According to HISS, Pb₄Zr₃O₁₀ (space group I4/mmm) has a calculated direct band gap of 3.603 eV and a hole effective mass (harmonic mean over directions) of 0.600 m_e.

In experiments on MgTe (P63mc), the volume is 32.42 Å³/atom (diffraction). At the rVV10 level, MgTe (space group C2/m) shows a V/N of 33.4 Å^3/atom.

At the HISS+SOC level, TaP (space group I4₁md) (-3.6% [001] uniaxial strain, lateral dimensions fixed) shows a ΔE vs. the undeformed cell of 21.39 meV per atom and a uniaxial stress (tension positive) of -12.88 GPa.

As measured, Tl3AsS3 (R3m) has a volume of 26.41 Å³/atom (diffraction). According to LDA, ellisite (Tl₃AsS₃) (space group R3m) has a V/N of 24.2 Å^3/atom.

According to r2SCAN, Hg₅MgSe₂Te₄ (space group P3m1) has an E_form of -0.35 eV atom⁻¹.

At the r2SCAN level, Pb₆SiO₈ (space group F4̄3m) (lattice parameters set to Sn₆SiO₈ values) shows a calculated direct band gap of 2.556 eV.

According to HSE06, Nb₇Ge (space group Pm3̄) has a density of electronic states g(E) within roughly 0.2 eV on either side of the Fermi level of 0.666 states/eV per atom.

At the HSE06 level, Mg₂CdHgTe₄ (space group P3m1) (remark: without LO-TO splitting) shows a highest Γ-point phonon frequency of 266 cm⁻¹.

According to vdW-DF-C09, Zr3NiAuCuAl3 (space group P-6) has an E_form of -0.60 eV atom⁻¹.

At the PET-OMAD-S (machine-learned potential) level, HfTiAg (space group P4/nmm) shows a lowest zone-centre optic mode frequency (negative when imaginary) of 71.90 cm⁻¹.

When GaP (F-43m) is measured, the volume is 20.24 Å³/atom (diffraction). According to r2SCAN, GaP has a V/N of 20.3 Å^3/atom.

According to r2SCAN, HfZr₃CN₃ (space group Pmm2) has an e-ph coupling constant of 0.635 and an electronic MFP λ_e (T = 300 K) of 6.185 nm.

According to LDA, γ-TiCu (space group P4/nmm) has a lowest zone-centre optic mode frequency (negative when imaginary) of 197.6 cm⁻¹.

At the r2SCAN level, BaP (space group P6̄m2) shows an E_form of -1.15 eV atom⁻¹.

In experiments on SrSe (Fm-3m), the volume is 30.23 Å³/atom (diffraction). According to SCAN, rock-salt SrSe has a V/N of 30.8 Å^3/atom.

At the DD-RSH-CAM level, Zr₂GeTiO₈ (space group I4̄) shows a calculated direct band gap of 6.542 eV.